Simulation summary

Formula	Symmetry	Case	Theory	Remark	Calculated smallest direct gap [eV]	lab value
rhombohedral lithium thioantimonite	R3c	-	DFT-PBEsol	-	2.455	-
beta-cesium chloride	-	-	DFT-HSE06	-	6.206	CsCl (Pm-3m): band gap = 8.2 eV
tetragonal ordered BaZr<sub>0.5</sub>Ti<sub>0.5</sub>O<sub>3</sub>	I4mm	in the Pb<sub>2</sub>ZrTiO<sub>6</sub> lattice	WC	-	2.330	-
cubic BaCdFeH<sub>6</sub>	F-43m	-	GW (G0W0 from PBE)	-	1.869	-
orthorhombic titanium orthosilicate	Cmmm	-	DFT (LDA)	-	0.990	-
hexagonal lithium indium oxide	P6<sub>3</sub>/mmc	-	HSEsol	-	3.279	-
tetragonal ordered Hf<sub>0.5</sub>Zr<sub>0.5</sub>O<sub>2</sub>	I4<sub>1</sub>/a	-	HSE06@PBE	-	6.327	-
ordered Hf<sub>0.5</sub>Ti<sub>0.5</sub>S<sub>3</sub>	-	2D slab	DFT-HSE06	-	1.497	-
alpha-silicon nitride	-	(0001) plane strained biaxially by -3%, remaining dimensions unchanged	DFT-HSE06	-	6.550	unstrained Si3N4 (P31c): optical gap = 5.6 eV (powder, diffuse reflectance edge)
trigonal selenium	P3<sub>1</sub>21	+1% [0001] uniaxial strain	HSE06@PBE	-	0.969	unstrained Se (P3221): smallest direct gap = 1.95 eV (at an unstated temperature)
orthorhombic AgCuO	Cmcm	-	GW (G0W0 from PBE)	-	1.657	-
Ta3NbO10	Amm2	-3.6% biaxial strain in the (001) plane	HSE06@PBE	-	5.006	-
tetragonal LaYN<sub>2</sub>	P4/mmm	-	HSEsol	-	0.311	-
anti-K2NiF4-type Ba<sub>4</sub>As<sub>2</sub>O	-	-	DFT-HSE06	-	1.211	-
monoclinic In<sub>6</sub>P<sub>5</sub>As	Cm	-	optB88-vdW	doubtful: the gap is so narrow that the bands may be crossed or inverted	0.124	-
orthorhombic W<sub>2</sub>MoSi<sub>6</sub>	C222	-	SCAN	doubtful: the gap is so narrow that the bands may be crossed or inverted	0.728	-